We ran GGA-PBE on Cd2SnGeO6 (R3) (remark: doubtful) and found that its average ε∞ is 5.552 and its direction-averaged n(0) is 2.356.

We ran r²SCAN on the indium lithium oxide InLiO (P4/mmm) (+1.5% biaxial strain in the (001) plane) and found that its cell volume per atom is 14 Å³ per atom.

We ran PBE+D4 on zinc-blende BN (-3% uniaxial strain along [111]) (remark: without LO-TO splitting) and found that its maximum zone-center phonon frequency (no LO-TO splitting) is 1135 cm-1. Experimentally, unstrained BN (zinc blende, F-43m) has a highest zone-centre phonon of 1055 cm⁻¹ (UV Raman).

When the Cd-Ce-Pd compound CdCePd (P-62m) is calculated with GGA-PBEsol, the calculated density is 9.136 g/cc, the avg. NN distance rNN is 2.868 Å, the a-axis length is 7.539 Å, the unit cell dimension c is 3.977 Å and the Cd-site bond length averaged over the 12 nearest neighbours is 3.139 Å. As measured, it has a = 7.677 Å.

When the barium titanium lead oxide Ba2TiPbO6 (Fm-3m) is calculated with HSE, the calculated Eg^dir is 3.001 eV.

When GeSi7 (P-43m) is calculated with PET-OMat-S (machine-learned potential), the heat of formation is 0.0 eV atom⁻¹.

When the sodium lanthanum zirconium oxide NaLaZr2O6 (P4/mmm) is calculated with GGA-PBE, the B0 is 157 GPa.

When Al3PAs2 (I-4m2) is calculated with GW (G₀W₀@PBE), the calculated band gap is 2.1 eV.

When the Ag-Cu-Zn compound AgCuZn2 (P4/mmm) (+4.5% uniaxial strain along [110], other dimensions held) is calculated with WC, the near-Fermi-level density of states (DOS, window half-width ≈ 0.2 eV) is 0.262 states/eV per atom and the mean carrier speed at the Fermi energy is 11.89 10⁵ m/s.

When Zr2CTe (P63/mmc) is calculated with r²SCAN, the calculated band gap is 0.0 eV.

When In4Al2As5Sb (Cm) (+1% biaxial strain in the (100) plane) is calculated with r²SCAN, the a-axis length is 14.08 Å, the b-axis length is 4.320 Å, the unit cell dimension c is 12.21 Å, the calculated density is 5.008 g/cc, the avg. NN distance rNN is 2.547 Å and the minimum first-shell distance around As is 2.445 Å.

When AgCuSn (P3m1) (on the lattice of AgCuAl) is calculated with GGA-PBEsol, the near-Fermi-level density of states (DOS, window half-width ≈ 0.2 eV) is 0.238 states/eV per atom.

When the lithium bismuth oxide LiBiO2 (P4mm) (+3% biaxial strain in the (100) plane) is calculated with PBE+D3(BJ) (remark: doubtful: the cell's symmetry or starting geometry may have kept it from a lower structure), the energy relative to the unstrained structure is 0.312 meV per atom and the average in-plane stress (tensile positive) is 0.271 GPa.

When ScNbO4 (P-4m2) is calculated with MACE-MPA-0+D3(BJ) (machine-learned potential) (remark: without LO-TO splitting), the maximum zone-center phonon frequency (no LO-TO splitting) is 632 cm-1.

When In4TeSeS2 (P3m1) is calculated with PBE+D3(BJ), the heat of formation is -0.4 eV atom⁻¹.

When Cs3BrI2 (P4/mmm) (+1.5% biaxial strain in the (001) plane) is calculated with GGA-PBEsol, the strain component in the direction normal to (001) is -0.733 %.